## CaCl$_{4}$Ge [C2/m]
r²SCAN+rVV10 results
atomic volume: 26 A^3/atom

## inverse Heusler CoFe$_{2}$Ge
WC results
net magnetization: 1.3 μ_B/atom
experiment: saturation moment per atom = 1.25 μB (polycrystal, 5 K, SQUID magnetometry at 5 T)

## Sc3Ga2N5 [I-4m2]
vdW-DF results
calculated min. direct gap: 2.228 eV

## As$_{7}$Ga$_{2}$In$_{5}$ [R3m]
MACE-MPA-0 (machine-learned potential) results
heat of formation: -0.3 eV per atom

## Ge$_{2}$Nb$_{3}$ [P4/mbm]
PET-OMat-S (machine-learned potential) results
atomic volume: 17 A^3/atom

## BaISbSr [R3m]
PBEsol results
wavenumber of the lowest-lying optical phonon at the Brillouin zone centre (negative if imaginary): 54.19 cm^-1

## NpIr2Si2 [P4/nmm], +1.5% uniaxial strain along [001]
PBEsol results
remark: not the ground state
strain averaged over the two transverse directions: -0.516 %

## AsBiTe$_{3}$ [P2$_{1}$/m]
PBEsol results
calculated band gap: 0.4 eV

## S$_{2}$Se$_{2}$Te$_{2}$Ti$_{3}$ [P3m1]
r²SCAN+rVV10 results
calculated band gap: 0.0 eV

## Ge$_{4}$Ti$_{2}$Y [Immm], lattice parameters set to YSc$_{2}$Ge$_{4}$ values
LDA results
density of electronic states g(E) within roughly 0.2 eV on either side of the Fermi level: 0.657 states/eV per atom

## chalcopyrite As$_{2}$SnZn, (001) plane strained biaxially by +0.75%
HSE06 results
length of lattice vector a: 5.923 Å
length of lattice vector c: 11.70 Å
mass per unit volume: 5.404 g/cm^3
average distance from each atom to its closest neighbor: 2.523 Å
shortest As nearest-neighbour distance: 2.491 Å
maximum first-shell As–neighbour separation r$_{max}$: 2.620 Å
experiment: unstrained As2SnZn (I-42d): density = 5.533 g/cm³ (X-ray); unstrained As2SnZn (chalcopyrite, I-42d): a = 5.851, c = 11.704 Å (298 K)

## Mo3VS8 [P-6m2], +1.5% biaxial strain in the (0001) plane, other dimensions held
vdW-DF2 results
net magnetization: 0.1 μ_B/atom

## Co$_{6}$Ge$_{5}$Ti [Cmmm]
PBEsol+DMFT results
calculated band gap: 0.0 eV

## F$_{6}$LiRbSn [P312]
HSE06 results
mass per unit volume: 3.471 g/cm^3
average distance from each atom to its closest neighbor: 2.084 Å
length of lattice vector a: 5.407 Å
length of lattice vector c: 6.143 Å
average of the 6 shortest interatomic distances from the Sn site: 1.979 Å

## C$_{12}$H$_{24}$N$_{2}$S$_{2}$ [P$\bar{1}$], under 4.5 GPa pressure
r²SCAN+rVV10 results
conduction-band effective mass: 2.54 m_e

## NbZrSe2Te2 [Cm]
r²SCAN+D3(BJ) results
density of electronic states g(E) within roughly 0.2 eV on either side of the Fermi level: 0.523 states/eV per atom

## As$_{3}$Ga$_{7}$N$_{2}$Sb$_{2}$ [R3m], under 2 GPa pressure
PBEsol results
atomic volume: 20 A^3/atom

## NaNbO3 [Pm-3m], at 4 GPa
r²SCAN+D3(BJ) results
atomic volume: 12 A^3/atom
experiment: NaNbO3 (Pm-3m) at ambient pressure: volume = 12.24 Å³/atom (diffraction)

## Ca$_{3}$Ga$_{16}$Mg [Pm]
PBEsol results
d$_{avg}$ (Ga site to first-shell neighbours): 2.611 Å

## ordered NaZnGe$_{0.5}$Sn$_{0.5}$ [P$\bar{6}$m2]
HSE06 results
atomic volume: 21 A^3/atom

## CIn$_{2}$N$_{2}$O$_{2}$ [P6$_{3}$/mmc]
MACE-MPA-0 (machine-learned potential) results
wavenumber of the lowest-lying optical phonon at the Brillouin zone centre (negative if imaginary): 23.69 cm^-1

## C$_{10}$H$_{6}$I$_{6}$N$_{2}$O$_{2}$ [P$\bar{1}$]
LDA results
calculated min. direct gap: 1.610 eV

## Bi2MoO6 [Aea2]
r2SCAN results
remark: doubtful
conduction-band effective mass: 1.55 m_e

## BrCa$_{2}$H$_{3}$ [P$\bar{3}$m1], +1.6% [0001] uniaxial strain, lateral dimensions fixed
HSE06 results
calculated min. direct gap: 2.890 eV
energy relative to the unstrained structure: 0.860 meV atom⁻¹
σ$_{uniaxial}$ (tensile > 0): 1.294 GPa

## GdZn2Ge2 [I4/mmm]
PBEsol results
heat of formation: -0.4 eV per atom

## ordered Mg$_{0.75}$Cd$_{0.25}$O [R$\bar{3}$m]
PBEsol results
directionally averaged hole effective mass (harmonic mean): 0.975 m_e

## Sr3GeO [Pnma], at 2 GPa
MN12-SX results
remark: doubtful: the k-mesh, or the interpolation on it, may be too coarse
strong-absorption onset (α = 10 μm⁻¹): 1.096 eV
spectral reflectance at 589 nm: 34.68 %
n(589 nm): 3.552
optical extinction coefficient at a wavelength of 589 nm: 1.014

## Ba2GeO4 [I4/mmm]
HSE06 results
strong-absorption onset (α = 10 μm⁻¹): 4.795 eV
spectral reflectance at 589 nm: 11.23 %
n(589 nm): 2.008
optical extinction coefficient at a wavelength of 589 nm: 0.000
n(193 nm): 2.355
optical extinction coefficient at a wavelength of 193 nm: 0.447
experiment: Ba2GeO4 (orthorhombic, Pnma): refractive index = 1.83 (at 589 nm, least principal value)

## AgAs$_{2}$In$_{3}$S$_{2}$ [P$\bar{4}$m2]
TPSSh results
calculated band gap: 0.6 eV

## K3NaAg2SbBi [Imm2]
PET-OMat-S (machine-learned potential) results
polycrystalline shear modulus in the Voigt-Reuss-Hill approximation: 8.99 GPa
E$_{VRH}$: 22.83 GPa
frequency of the highest optical mode at Γ in the computed cell: 173.9 cm^-1
relative energy taking the Pm atomic ordering with 48% unlike-species pairs as zero: -0.203 meV atom⁻¹
isotropic Poisson ratio (VRH): 0.270
longitudinal sound speed in the polycrystalline material: 2.619 km s⁻¹

## C$_{4}$HfMoSi$_{2}$ [P3m1]
RPA@r²SCAN results
heat of formation: 0.2 eV per atom

## Ba$_{2}$Ga$_{2}$O$_{5}$ [Imma]
PBEsol results
heat of formation: -2.4 eV per atom